Simulation summary

Within DFT (LDA), tetragonal Pt2AuIn (P4/mmm, No. 123) is found to have an average volume per atom of 16.2 Å³/atom. Within LAK, orthorhombic MgCd2SSe2 (Immm, No. 71) is found to have a calculated direct gap Eg,dir of 1.250 eV. tetragonal Nb3Au2 (I4/mmm, No. 139) was studied in DFT (r2SCAN), where its formation energy equals -0.20 eV/atom. Within DFT (PBEsol), orthorhombic WNb2C3 (Amm2, No. 38) is found to have an incompressibility of 322 GPa. Within RS-DDH, ZnTe (F-43m) (+1.2% uniaxial strain along [110]) is found to have a calculated direct gap Eg,dir of 1.973 eV. In experiments on unstrained ZnTe (cubic, F-43m), the band gap is 2.26 eV (300 K). Within DFT (PBEsol), orthorhombic CdZn3Te2Se2 (Amm2, No. 38) is found to have a direction-averaged hole mass mh (harmonic mean) of 0.180 m0, a Hill shear modulus of 21.95 GPa, a polycrystalline Young's modulus (Hill) of 57.88 GPa, a maximum zone-centre vibrational frequency of the computational cell of 192.7 cm^-1, a polycrystalline Poisson's ratio ν (Hill average) of 0.319 and a longitudinal acoustic velocity (polycrystalline average) of 3.818 km/s. tetragonal SbAsO4 (I4_1/a, No. 88) was studied in DFT (PBEsol), where its lowest zone-center optical phonon frequency (negative if imaginary) equals -42.01 cm^-1, its ε∞ (isotropic average) equals 6.427, its n_avg (long-wavelength limit, mean over directions) equals 2.535 and its birefringence Δn (ne − no) equals -0.052. rhombohedral VS2 (R-3m, No. 166) was studied in rVV10, where its average volume per atom equals 18.0 Å³/atom. orthorhombic Pt2CuZn (Pmmm, No. 47) was studied in HISS+SOC, where its average volume per atom equals 13.8 Å³/atom. Within PET-OMAD-S (machine-learned potential), trigonal CdZn7S7Se (P3m1, No. 156) is found to have a lowest zone-center optical phonon frequency (negative if imaginary) of 27.74 cm^-1, a κl,avg (300 K) of 6.383 W/m·K, a κL (⊥ c, 300 K) of 7.570 W/m·K, a lattice thermal conductivity κL along c at 300 K of 4.009 W/m·K and a mean κ_lat of the monoisotopic crystal at T = 300 K of 6.704 W/m·K. trigonal RbLiSnCl6 (P312, No. 149) (-1.6% biaxial strain in the (0001) plane) was studied in DFT (r2SCAN), where its strain-induced change in total energy equals 1.410 meV/atom and its ⟨σ∥⟩ (tension positive) equals -0.483 GPa. RbBaAs (P63/mmc) was studied in DFT (PBEsol), where its effective mass of electrons equals 0.27 m0. Within DFT (PBEsol), orthorhombic CsMgAgS2 (Cmme, No. 67) is found to have a lowest zone-center optical phonon frequency (negative if imaginary) of 29.41 cm^-1, an ε∞ (isotropic average) of 4.703 and a n_avg (long-wavelength limit, mean over directions) of 2.169. Within DFT (PBEsol), tetragonal Pt2CoAl3 (P4/mmm, No. 123) is found to have a mean density of states in a window of roughly ±0.2 eV centred on EF of 0.530 states/eV per atom, a Hill shear modulus of 68.22 GPa, a polycrystalline Young's modulus (Hill) of 183.9 GPa, a C11 of 281.0 GPa, a C12 of 145.9 GPa and a C13 of 178.3 GPa. Within hybrid DFT (HSE06), hexagonal Ti2Sn (P6_3/mmc, No. 194) (at 4 GPa) is found to have an average volume per atom of 17.4 Å³/atom. Experiment gives Ti2Sn (P63/mmc) at ambient pressure a volume of 17.81 Å³/atom (diffraction). Within hybrid DFT (HSE06), CaHfP (P4/nmm) (remark: doubtful: it includes the strain energy of another functional's geometry) is found to have a formation energy of -0.91 eV/atom.